DFT results

According to LDA, Y2Fe2CSi2 (C2/m) (at 3 GPa) has a mean atomic volume of 14.3 Å3/atom. At the AM05 level, NbTa2CN2 (Pm) shows a mean atomic volume of 11.5 Å3/atom. According to MACE-MPA-0 (machine-learned potential), KAgZn3O4 (potassium silver zinc oxide) (Cm) has a mean atomic volume of 14.3 Å3/atom. At the LAK level, rock-salt ScN (Fm-3m) shows a mean atomic volume of 11.7 Å3/atom. Experiment gives ScN (Fm-3m) a volume of 10.94 Å³/atom (diffraction). At the r²SCAN+D3(BJ) level, Hf4Te3Se (I4mm) shows a mean atomic volume of 23.7 Å3/atom. According to optB88-vdW, Sn2Ge9Si (P3m1) has a mean atomic volume of 25.9 Å3/atom. According to rev-vdW-DF2, r-boron nitride (at 1.5 GPa) has a mean atomic volume of 8.6 Å3/atom. Experimentally, BN (F-43m) at ambient pressure has a volume of 5.91 Å³/atom (diffraction). At the rVV10 level, Bi2Cu2O2SSe (P4mm) (under uniaxial strain of -2.4% in the [001] direction) shows a mean atomic volume of 17.3 Å3/atom. According to PET-MAD-S 1.6 (machine-learned potential), intermetallic Ca2PdNiZn (Imm2) has a mean atomic volume of 20.0 Å3/atom. According to rev-vdW-DF2, PtPd2Te3Se3 (R3) has a mean atomic volume of 23.1 Å3/atom. According to PBEsol, AlGaIn2Sb2P2 (P1) has a mean atomic volume of 26.7 Å3/atom. According to r2SCAN, intermetallic Ru2AgCu3 (Amm2) (at 3 GPa) has a mean atomic volume of 13.2 Å3/atom. At the PBEsol level, PbSnZn2Te4 (C2/m) shows a mean atomic volume of 27.0 Å3/atom. At the r2SCAN level, Cd2ZrN2 (cadmium zirconium nitride) (P-3m1) shows a mean atomic volume of 14.8 Å3/atom. At the LDA level, VMoIrCu (Pmmm) shows a mean atomic volume of 13.0 Å3/atom. According to PBEsol, intermetallic TaRu2Cu (I-4m2) has a mean atomic volume of 13.9 Å3/atom. According to PBEsol, Cd2Zn3Se5 (cadmium zinc selenide) (R3m) has a mean atomic volume of 24.6 Å3/atom. According to r2SCAN, Ta2WNbP4 (tantalum tungsten niobium phosphide) (P-6m2) has a mean atomic volume of 15.5 Å3/atom. According to PET-OMat-S (machine-learned potential), CGeSi3 (R3m) has a mean atomic volume of 16.7 Å3/atom. According to HSE03, dihafnium sulfide (Hf2S) (P6_3/mmc) has a mean atomic volume of 19.4 Å3/atom. At the HSE06 level, Ga2In2S5Se (C2) shows a mean atomic volume of 20.7 Å3/atom. According to HSEsol, Hf2PdSi2 (hafnium palladium silicide) (Immm) has a mean atomic volume of 16.2 Å3/atom. According to PET-MAD-S 1.6 (machine-learned potential), chalcopyrite cadmium silicon arsenide (I-42d) has a mean atomic volume of 24.0 Å3/atom. At the PBEsol level, ZnAl (R-3m) shows a mean atomic volume of 15.2 Å3/atom. According to PBEsol, PbHfAlNaO6 (R3) has a mean atomic volume of 11.9 Å3/atom. At the HISS level, intermetallic MnPdNi2 (P4/mmm) shows a mean atomic volume of 13.9 Å3/atom. At the LDA level, hafnium silicate (HfSiO4) (I4_1/amd) ((110) biaxial strain, ε = +1%) shows a mean atomic volume of 10.6 Å3/atom. In experiments on unstrained HfSiO4 (I41/amd), the volume is 10.73 Å³/atom (diffraction). At the PBEsol level, příbramite (copper antimony diselenide) shows a mean atomic volume of 22.9 Å3/atom. According to N12, intermetallic PtAg5 (Cmmm) has a mean atomic volume of 16.7 Å3/atom. At the r2SCAN level, intermetallic Fe3Ga (Immm) (under uniaxial strain of -1% in the [010] direction) shows a mean atomic volume of 12.2 Å3/atom. When unstrained Fe3Ga (Pm-3m) is measured, the volume is 12.45 Å³/atom (diffraction). According to LDA, Y2S2Te (Immm) has a mean atomic volume of 28.1 Å3/atom. At the rVV10 level, Mg3Te2S (Cm) shows a mean atomic volume of 30.2 Å3/atom.